Simulation summary

Calculations on monoclinic ordered SnS0.75Se0.75Te0.5 (space group #6) with HSE06+D3(BJ) yield a density of states N(E) averaged over approximately E_F ± 0.4 eV of 0.119 states/eV per atom. With MACE-MPA-0+D3(BJ) (machine-learned potential), we obtain for monoclinic ordered BeSiAs0.5P1.5 (space group #5) an atomic volume of 16.7 Å³ per atom. With DFT-HSE06, we obtain for a (100)-oriented surface of orthorhombic barium magnesium oxide (BaMg2O3) (space group #71) (d_slab = 5.3 Å) a calculated band-gap energy of 3.17 eV. With DFT-PBEsol, we obtain for a tetragonal intermetallic Sc5Pd4Au(101) slab (space group #123) (d_slab = 12.8 Å) a density of states N(E) averaged over approximately E_F ± 0.2 eV of 0.744 states/eV per atom. Calculations on orthorhombic intermetallic HfTa5Mo6 (space group #71) with DFT-r2SCAN yield an E_form of -0.15 eV per atom. Calculations on a neutral He interstitial in Nb14WRh (space group Cmmm) (32-atom cell, from the pure elements) with DFT-PBEsol yield a ΔE_f of 3.24 eV. With r²SCAN+D3(BJ), we obtain for a (001)-oriented surface of monoclinic francium vanadium telluride (FrVTe2) (space group #15) (d_slab = 5.6 Å) a highest spin magnetic moment among all atomic sites of 2.190 μB. With DFT-r2SCAN, we obtain for an atomically thin sheet of rhombohedral indium aluminum telluride (InAlTe3) (space group #160) (2-layer) (remark: doubtful) an E_vac − E_F of 5.41 eV. With DFT-PBEsol, we obtain for a slab model of the (110) surface of intermetallic Y8RuCu2 (roughly 10 angstroms thick, using the ordered phase's crystallographic axes) an a of 6.615 Å, a unit-cell edge length b of 8.868 Å, a mean NN distance of 2.735 Å and a vertical distance between the top and bottom atoms of 8.977 Å. With r²SCAN+SOC, we obtain for TaPt5 (space group Cmmm) (remark: doubtful: it includes the strain energy of another functional's geometry) an E_form of -0.54 eV per atom. Calculations on a zinc-for-silicon substitution (Zn_Si) in tetragonal hafnium copper silicide (HfCu2Si2) (space group #139) (1 out of 10) with r²SCAN-L (remark: doubtful: it includes the strain energy of another functional's geometry) yield an energy of substitution of -0.18 eV. With r²SCAN+D3(BJ), we obtain for a neutral selenium vacancy defect (Vac_Se) (site 1 of 3) in monoclinic ordered InSe0.75S0.25 (space group #6) (32-site supercell) a mean outward displacement of first-shell atoms from the defect site of -0.318 Å and a maximum host-atom displacement Δr_max of 0.416 Å. Calculations on W4C3 (space group R-3m) with r²SCAN+rVV10 yield a density of states N(E) averaged over approximately E_F ± 0.4 eV of 0.483 states/eV per atom. Calculations on a (010)-oriented surface of triclinic palladium gallium fluoride (PdGaF6) (space group #2) (d_slab = 3.7 Å) with DFT-HSE06 (remark: doubtful: it includes the strain energy of another functional's geometry) yield a surface formation energy of 0.49 J m-2. With r²SCAN+rVV10, we obtain for a (100)-oriented surface of monoclinic tin germanide (SnGe2) (space group #12) (9.0 Å thick hydrogen-passivated film) an electron affinity (EA) of 4.06 eV. Calculations on the (100) surface of CoCu5Al (space group I4mm) (5.2 Å film) with DFT-PBEsol (remark: doubtful: the cells may differ in a second way, such as a distortion that only some of them made, so their differences needn't come from the stated change) yield a surface formation energy of 1.74 J m-2. Calculations on a gallium-for-boron substitution (Ga_B) (9-fold site) in orthorhombic hafnium niobium boride (HfNb2B4) (space group #71) (1 out of 20) with DFT-r2SCAN yield an a of 3.200 Å, a unit-cell edge length b of 3.383 Å, a lattice constant c of 14.28 Å, an average bond length at the dopant site (2 nearest neighbors) of 2.068 Å and a ΔV/V (per-atom volumes) of 2.715 %. Calculations on a neutral Al vacancy (next to 9 Al and 3 Cu) in MoCuAl10 (space group P-1) (36-atom cell, from the pure elements) with vdW-DF2 (remark: doubtful: it includes the strain energy of another functional's geometry) yield a ΔE_f of -0.44 eV. Calculations on a carbon-for-nitrogen substitution (C_N) (site 1 of 3) in rhombohedral yttrium scandium nitride (YSc4N5) (space group #166) (1 out of 15) with DFT-r2SCAN yield an a of 3.250 Å, a lattice constant c of 39.97 Å, an average bond length at the dopant site (6 nearest neighbors) of 2.365 Å and a ΔV/V (per-atom volumes) of 0.788 %. Calculations on NbMo2C3 (space group P-62c) with SevenNet-l3i5 (machine-learned potential) yield an isotropic aggregate V_S of 4.324 km s⁻¹ and a θ_D from the mean sound velocity of 648.2 K. With PBEsol+DMFT, we obtain for a neutral carbon vacancy defect (Vac_C) in hexagonal chromium zinc carbide (Cr2ZnC) (space group #194) (32-site supercell) (remark: doubtful: the result may owe much to the strain of another method's geometry) a largest screened d-shell local moment in the paramagnetic phase of 0.623 μB and a largest unscreened (instantaneous) d-shell local moment of 2.108 μB. Calculations on an yttrium-for-palladium substitution (Y_Pd) in pyrite-type PdSe2 (1 out of 8) with DFT-PBEsol yield a density of states N(E) averaged over approximately E_F ± 0.4 eV of 0.575 states/eV per atom. Calculations on tetragonal intermetallic MoAl (space group #129) with HISS yield an atomic volume of 15.0 Å³ per atom. With DFT-HSE06, we obtain for the (110) surface of Ba4SbS2 (space group Cmcm) (8.9 Å film) a calculated band-gap energy of 0.19 eV. With DFT-PBEsol, we obtain for an aluminum-for-tin substitution (Al_Sn) in tetragonal intermetallic Mg7Sn (space group #139) (1 out of 9) an energy of substitution of 0.68 eV. Calculations on rhombohedral ordered Ca3Si0.5Ge0.5N3 (space group #146) with DFT-r2SCAN yield a mass per unit volume of 3.187 g/cm3, a mean NN distance of 2.075 Å, an a of 9.129 Å, a lattice constant c of 9.210 Å, an average distance from Ge to its 3 nearest neighbors of 1.920 Å and an average distance from Si to its 3 nearest neighbors of 1.760 Å. Calculations on a tetragonal intermetallic TiCoNiZn(100) slab (space group #119) (d_slab = 5.8 Å) with DFT-PBEsol yield an E_vac − E_F of 4.38 eV. In experiments on undoped BaHgSe2 (Pmc21), the band gap is 1.56 eV (optical diffuse reflectance spectroscopy). With DFT-PBEsol, we obtain for a cadmium-for-mercury substitution (Cd_Hg) (3-fold site) in orthorhombic barium mercury selenide (BaHgSe2) (space group #26) (dopant: Cd, 6.25%) a calculated maximum bandgap in the neighbourhood of the Fermi energy of 0.855 eV and a calculated E_LUMO − E_HOMO of 0.855 eV. Calculations on a neutral germanium vacancy defect (Vac_Ge) (site 1 of 3) in trigonal yttrium nickel germanide (YNi6Ge6) (space group #162) (39-site supercell, all Δμ = 0 relative to the elemental phases) with BEEF-vdW (remark: doubtful: it includes the strain energy of another functional's geometry) yield a ΔE_f of 1.13 eV. Calculations on a tetragonal intermetallic Hf2Rh2Au(100) slab (space group #127) (d_slab = 11.0 Å) with optB86b-vdW (remark: doubtful) yield a density of states N(E) averaged over approximately E_F ± 0.2 eV of 0.543 states/eV per atom. With DFT-PBEsol, we obtain for a neutral titanium vacancy defect (Va_Ti) (site 2 of 3) in orthorhombic zirconium titanium vanadium nitride (ZrTi6VN4) (space group #38) (24-site supercell, all Δμ = 0 relative to the elemental phases) a ΔE_f of 3.98 eV. With DFT (LDA), we obtain for a mercury-for-antimony substitution (Hg_Sb) in orthorhombic CuSbSnS4 (space group #74) (1 out of 4) (remark: doubtful: it includes the strain energy of another functional's geometry) an energy of substitution of 0.25 eV.